Calculated properties

monoclinic MoAs2 in No. 12, pressure: 10 GPa / DFT-r2SCAN / longest distance from Mo to its first shell of neighbours 3.244 Å / change in volume -5.700 %
Cs2TiSe3 in Cmcm, -1% biaxial strain in the (010) plane / DFT-HSE06 / volume 35.1 Å³/atom
monoclinic PdPtSe4 in No. 14, +4.5% equibiaxial strain in (001), other strain components zero / DFT-HSE06 / calculated smallest direct gap 1.418 eV
rhombohedral Sc2PO in No. 166 / DFT-HSE06 / bulk modulus 131 GPa
tetragonal Na4Fr4Te3Se in No. 107, +3% axial strain along [110] at fixed cross-section / DFT-PBEsol / calculated smallest direct gap 1.625 eV
tetragonal Zn3BeTe4 in No. 121 / DSH / calculated smallest direct gap 3.098 eV
tetragonal Al2Cu2Ti in No. 139 / MACE-MPA-0 (machine-learned potential) / elastic constant C11 102.7 GPa / elastic constant C12 106.6 GPa / elastic constant C13 108.2 GPa / elastic constant C33 119.7 GPa / elastic constant C44 82.02 GPa
trigonal Zn2LaBaGe2 in No. 164, lattice parameters set to BaLaZn2Si2 values / DFT-PBEsol / resistivity times mean free path, ρλ (along c) 47.45 10⁻¹⁶ Ω m²
tetragonal GaRhSr2N in No. 123 / optPBE-vdW / formation energy -0.56 eV/atom
anticotunnite Li2O, +1.2% biaxial strain parallel to (001) / DFT-PBEsol (remark: without LO-TO splitting) / highest zone-center phonon frequency 660 cm-1; vs experimental value: unstrained Li2O (antifluorite, Fm-3m): highest zone-centre phonon 520 cm⁻¹ (powder, Raman spectroscopy)
monoclinic Ga2Al3InN6 in No. 8 / DFT-r2SCAN / static dielectric constant 9.5
Ca2RhZn3 in R-3m / SG4 / calculated band gap 0.00 eV
tetragonal ZrAu4S4 in No. 121 / HSE12s / calculated smallest direct gap 0.984 eV / hole mass (harmonic mean over directions) 1.190 m_e
monoclinic Ti4PAsBiSb in No. 10, +1.5% biaxial strain parallel to (001) / MACE-MPA-0 (machine-learned potential) (remark: without LO-TO splitting) / highest zone-center phonon frequency 383 cm-1
rhombohedral Ni2PdCo in No. 160, -1.2% biaxial strain parallel to (0001) / EAM (force field) / energy relative to the unstrained cell 3.446 meV/atom / mean in-plane stress, positive in tension -3.967 GPa
Ag2SnGeBr6 in R3, -3% uniaxial strain along [0001] / DFT-HSE06 / volume 33.1 Å³/atom
Ca4SeTe3 in Cmmm / DFT (LDA) (remark: doubtful) / mean electronic relative permittivity 6.972 / long-wavelength refractive index (mean over directions) 2.640
MgGa2Se4 in R-3m, on the lattice of MgAl2Se4 / HSE06+D3 / calculated band gap 1.36 eV; vs experimental value: unstrained MgGa2Se4 (R-3m): band gap 2.2 eV (290 K, optical absorption)
orthorhombic AlCuMg in No. 74, pressure: 15 GPa / PET-OMAD-S (machine-learned potential) (remark: without LO-TO splitting) / highest zone-center phonon frequency 539 cm-1
trigonal ZrHf2Se4Te2 in No. 156 / rVV10 / elastic constant C33 42.66 GPa / elastic constant C44 11.14 GPa / Poisson's ratio (Hill average) 0.241
orthorhombic Lu3LaS4F4 in No. 44 / DFT-PBEsol / hole mass (harmonic mean over directions) 0.497 m_e / shear modulus (Hill average) 46.57 GPa / Young's modulus (Hill average) 122.1 GPa / highest zone-centre vibration of the computed cell 418.0 cm⁻¹ / energy of mixing from LaSF and LuSF in the P63/mmc structure 18.71 meV/atom / Poisson's ratio (Hill average) 0.311
wurtzite ZnTe in No. 186, +1.12% shear, axes [1-100] and [11-20] / PET-OMat-S (machine-learned potential) / energy relative to the unstrained cell 0.204 meV/atom / shear stress 0.209 GPa
rhombohedral Ni3FePdCr in No. 160 / DFT-PBEsol (remark: not the ground state) / density of states within about 0.4 eV of the Fermi level 1.478 states/eV per atom / spin polarisation near the Fermi level 19.21 % / shear modulus (Hill average) 82.19 GPa / Young's modulus (Hill average) 214.0 GPa / highest zone-centre vibration of the computed cell 416.1 cm⁻¹ / largest spin moment on one atom 2.732 μB
Ca2AuAs in Fm-3m, on the lattice of Ca2AuSb / rSCAN / calculated smallest direct gap 0.391 eV